Simulation summary

[r2SCAN] famatinite Cu₃SbS₄, uniaxial strain ∥ [001]: -0.5%: unit-cell edge length a = 5.380 angstrom, unit-cell edge length c = 10.69 angstrom, crystal density = 4.729 g/cm3, mean nearest-neighbor separation = 2.306 angstrom, shortest Sb–X distance (X in the first shell) = 2.438 angstrom, longest center-to-vertex distance in the Sb coordination polyhedron = 2.438 angstrom [experiment: unstrained Cu3SbS4 (I-42m): a = 5.391, c = 10.763 Å (diffraction); unstrained Cu3SbS4 (famatinite, I-42m): density = 4.52 g/cm³]
[HSE06] Ca2GeO4 (I4/mmm), at 16 GPa: unit-cell edge length a = 3.616 angstrom, unit-cell edge length c = 11.47 angstrom, crystal density = 4.802 g/cm3, mean nearest-neighbor separation = 1.933 angstrom, average distance from the Ge site to its 6 nearest neighbors = 1.828 angstrom [experiment: Ca2GeO4 (K2NiF4 type, I4/mmm) at ambient pressure: a = 3.7, c = 11.88 Å (298 K, X-ray powder diffraction), density = 4.42 g/cm³ (298 K, X-ray density, X-ray powder diffraction)]
[r2SCAN] Ca₂N₂S (C2/c), pressurized to 4 GPa: unit-cell edge length a = 13.49 angstrom, lattice constant b = 3.822 angstrom, unit-cell edge length c = 6.620 angstrom, crystal density = 2.829 g/cm3, mean nearest-neighbor separation = 1.969 angstrom, shortest N–X distance (X in the first shell) = 1.239 angstrom
[r2SCAN] MgCdO2 (Pmmn): unit-cell edge length a = 3.119 angstrom, lattice constant b = 4.513 angstrom, unit-cell edge length c = 6.426 angstrom, crystal density = 6.195 g/cm3, mean nearest-neighbor separation = 2.143 angstrom